DFT results

1. Ga3Te2S2 [#12]: r²SCAN+rVV10 computed band gap E_g 0.00 eV
2. Ra4CaHf5O15 [R-3m]: HSE computed band gap E_g 5.21 eV
3. Ag2HgSnSe2S2 [P1]: r²SCAN+rVV10 computed band gap E_g 0.47 eV
4. Tl7Hg2 [#164]: r²SCAN+rVV10 computed band gap E_g 0.00 eV
5. LT-Mo2ZrO8: HSE computed band gap E_g 4.86 eV
6. Nb8GaY7O32 [#1]: r²SCANh computed band gap E_g 4.72 eV
7. Ga3Ba3N5 [#15]: HSE computed band gap E_g 2.55 eV
8. Nb2AgTe4 [#6]: r²SCAN+rVV10 computed band gap E_g 0.00 eV
9. defect chalcopyrite Al2CdSe4: r²SCAN+rVV10 computed band gap E_g 2.67 eV; vs expt.: band gap = 3.08 eV (13 K, optical energy gap)
10. Mo2Ho2C3 [#12]: r²SCAN (remark: 4f levels left out) computed band gap E_g 0.00 eV
11. GaAgOS [#14]: HSE computed band gap E_g 1.92 eV
12. γ-TaON: r²SCANh computed band gap E_g 3.34 eV; vs expt.: band gap = 2.03 eV (powder, optical)
13. LaCoN3 [P21/m]: HSE computed band gap E_g 0.00 eV
14. OsMo15 [#221]: r²SCAN computed band gap E_g 0.00 eV
15. GaZn2O2N [#36]: r²SCAN computed band gap E_g 1.43 eV
16. BiLaO3 [#161]: HSE computed band gap E_g 4.48 eV
17. SnHfO4 [#13]: DD-r²SCANH with spin-orbit coupling computed band gap E_g 6.28 eV
18. In2AsP [#115]: HSE06 with spin-orbit coupling computed band gap E_g 0.80 eV
19. ZnMg7Ge8As12P4 [#1]: r²SCANh computed band gap E_g 1.82 eV
20. KCdO3C3N3 [#62]: HSE computed band gap E_g 5.80 eV
21. ZnGeTeO6 [#102]: HSE computed band gap E_g 2.75 eV
22. nitratine (NaNO3) [#167]: HSE computed band gap E_g 5.16 eV
23. CdAg6Br8 [#225]: HSE computed band gap E_g 2.14 eV
24. Cu28TmLa3O48 [#202]: r²SCAN+U (remark: 4f levels left out) computed band gap E_g 0.63 eV
25. CaMn(CO3)2 [R-3]: HSE computed band gap E_g 5.45 eV
26. AgCdGaSe3 [Cm]: HSE computed band gap E_g 0.80 eV
27. MgSb2Te4 [#166]: HSE06+D3 computed band gap E_g 0.48 eV
28. TcP3 [#62]: HSE computed band gap E_g 0.96 eV
29. V3Co20B6 [Fm-3m]: r²SCAN computed band gap E_g 0.00 eV
30. RuCaNaGe2 [#12]: r²SCAN computed band gap E_g 0.00 eV
31. MnCd31Se32 [#2]: HSE computed band gap E_g 0.54 eV
32. chalcopyrite GaAgSe2 [#122]: HSE computed band gap E_g 1.40 eV; vs expt.: band gap = 1.7 eV (optical absorption edge)